PBEsol, at 300 K with vibrations, on the crystal relaxed again in that run on rock-salt BaSe (Fm-3m) finished: volume = 35.5 Å³ per atom; vs expt.: volume = 35.94 Å³/atom (diffraction)
revPBE run on RhSi (rhodium silicide) (P2₁/c) finished: volume = 13.6 Å³ per atom; vs expt.: volume = 13.04 Å³/atom (diffraction)